Calculations on monoclinic As1 Ru1 Te1 (space group P2_1/c) with r²SCAN yield a ΔH_f of -0.35 eV/atom.
When CuAsS (Pnma) is measured, the formation enthalpy is -64.11 kJ/mol (298 K, EMF with Cu+ solid electrolyte). Calculations on lautite (CuAsS) (space group Pnma) with r2SCAN+rVV10 yield a ΔH_f of -0.24 eV/atom.
Calculations on rhombohedral Ge3 Sb1 Te5 Tl1 (space group R3m) with r2SCAN+rVV10 yield a ΔH_f of -0.11 eV/atom.
Calculations on hexagonal B1 Gd1 Ni4 (space group P6/mmm) with r²SCAN yield a ΔH_f of -0.44 eV/atom.
Calculations on tetragonal Bi2 Ni1 O6 (space group P4_2/mnm) with r2SCANh yield a ΔH_f of -1.00 eV/atom.
With r²SCAN, we obtain for tetragonal H8 Zr5 (space group I4/m) a ΔH_f of -0.58 eV/atom.
With r²SCAN, we obtain for monoclinic Ge1 S1 Se1 (space group P2_1/c) a ΔH_f of -0.35 eV/atom.
Calculations on rhombohedral In3 Na3 O8 Pd1 (space group R-3m) with r²SCAN yield a ΔH_f of -1.63 eV/atom.
Calculations on Cs2CoF5 (space group Cmmm) with HSE yield a ΔH_f of -2.65 eV/atom.
With r²SCAN, we obtain for rhombohedral LiScO2 (lithium scandate) (space group R-3m) a ΔH_f of -3.20 eV/atom.
In experiments on YCl3 (C2/m), the formation enthalpy is -1000 kJ/mol (298 K, evaluated from experimental literature data). With r2SCAN+rVV10, we obtain for monoclinic YCl3 (yttrium chloride) (space group C2/m) a ΔH_f of -2.68 eV/atom.
Calculations on tetragonal Bi1 Ni2 Y5 (space group I4/mcm) with r²SCAN yield a ΔH_f of -0.48 eV/atom.
Calculations on UZr3Tc4 (space group Pmmm) with r²SCAN yield a ΔH_f of -0.39 eV/atom.
With r²SCAN, we obtain for tetragonal Mo3 Si4 (space group I4/mmm) a ΔH_f of -0.20 eV/atom.
With r2SCAN+U, we obtain for hexagonal O13 Sr5 V3 (space group P6_3/m) a ΔH_f of -2.98 eV/atom.
Calculations on trigonal Al2 Ca1 Si2 (space group P-3m1) with r²SCAN yield a ΔH_f of -0.36 eV/atom.
Calculations on monoclinic As1 Zn1 Zr2 (space group P2_1/m) with r²SCAN yield a ΔH_f of -0.85 eV/atom.
Calculations on triclinic F2 O3 Te2 (space group P-1) with r2SCAN+rVV10 yield a ΔH_f of -1.57 eV/atom.
Calculations on orthorhombic Au1 Ca4 Ga3 (space group Pmm2) with r²SCAN yield a ΔH_f of -0.59 eV/atom.
With r²SCAN, we obtain for trigonal Al2 C1 S1 (space group P-3m1) a ΔH_f of -0.73 eV/atom.
With r²SCAN, we obtain for Cu2GaAlS4 (space group I-4) a ΔH_f of -0.84 eV/atom.
Calculations on monoclinic O8 Sn1 Ti3 (space group P2) with r2SCAN+U yield a ΔH_f of -2.95 eV/atom.
Calculations on AgVCl5 (space group C2/c) with HSE yield a ΔH_f of -1.13 eV/atom.
With r²SCAN, we obtain for Ti3SiC2 (space group P63/mmc) (no spin) a ΔH_f of -0.93 eV/atom.
With r2SCAN+rVV10, we obtain for orthorhombic As1 Ni1 V1 (space group Pnma) a ΔH_f of -0.53 eV/atom.
With GGA-PBEsol, we obtain for cubic Laves phase HfNi2 a ΔH_f of -0.50 eV/atom.
With r²SCAN, we obtain for filled skutterudite CeRu4Sb12 a ΔH_f of -0.40 eV/atom.
Calculations on Ti5Te4 (space group I4/m) with vdW-DF-cx yield a ΔH_f of -0.72 eV/atom.
In experiments on ZrPt3 (P63/mmc), the formation enthalpy is -552 kJ/mol (298 K). Calculations on Ni3Ti-type ZrPt3 with r²SCAN yield a ΔH_f of -1.12 eV/atom.
Calculations on triclinic Cu1 Er2 O14 S2 Se2 (space group P-1) with r2SCAN+U yield a ΔH_f of -2.02 eV/atom.
With r2SCANh, we obtain for monoclinic Ca1 I1 O2 Sb1 (space group P2_1/m) a ΔH_f of -2.01 eV/atom.
With HSE, we obtain for tetragonal Ge1 Mn1 Na2 S4 (space group I-4) a ΔH_f of -1.00 eV/atom.